Calculated properties

compound, space group, system, functional, remark, result, measured
HfIrAu, Cmcm, -, HSE06 hybrid DFT, -, E_form -0.67 eV atom⁻¹, -
Sn2AgSb, R-3m, "P2/m ordering, 50% unlike pairs", r2SCAN meta-GGA, -, volume per atom 26.2 Å^3/atom, -
kesterite copper zinc silicon sulfide, I-4, lattice parameters set to Cu2ZnGeS4 values, r2SCAN+D3(BJ), -, "calculated direct gap Eg,dir 1.959 eV", "unstrained Cu2ZnSiS4 (wurtz-stannite, Pmn21): smallest direct gap = 3.48 eV (single crystal, E parallel to c, extrapolated to 0 K, piezoreflectance)"
C7H4I2Se, P21/m, -, r2SCAN+D3(BJ), doubtful, average electron effective mass 1.98 m0, -
Nb (niobium), R-3m, -, GFN1-xTB (tight binding), -, volume per atom 19.2 Å^3/atom, Nb (Im-3m): volume = 18.07 Å³/atom (diffraction)
ordered Cd0.5Hg0.5S0.25Se0.5Te0.25, Amm2, -, r2SCAN meta-GGA, -, calculated energy gap 0.00 eV, -
Ga3Al3Mg2Fe, P-62m, -, r2SCAN meta-GGA, -, N(E) within ~0.2 eV of EF 0.478 states/eV per atom, -
RhGe4, P3121, -, r2SCAN+rVV10, "doubtful: the average over energy may be far from the value at the Fermi level itself, and can even change the other way", N(E) within ~0.4 eV of EF 0.232 states/eV per atom, -
Ti2SnSrO6, R3, pressure: 4 GPa, DFT (PBEsol), -, mh* (harmonic average over directions) 1.287 m0, -
BiLuBa2O6, Fm-3m, -, r2SCAN meta-GGA, -, volume per atom 15.6 Å^3/atom, -
Ta4HfC3N, Cm, +0.5% uniaxial strain parallel to [100], r2SCAN meta-GGA, -, R at 589 nm 59.12 %; refractive index n (λ = 589 nm) 3.284; extinction coefficient κ (λ = 589 nm) 3.712; refractive index n (λ = 193 nm) 2.138; extinction coefficient κ (λ = 193 nm) 1.829, -
Pd5NiGe4, Pm, +1.5% uniaxial strain along [100], MS0, -, N(E) within ~0.2 eV of EF 0.196 states/eV per atom, -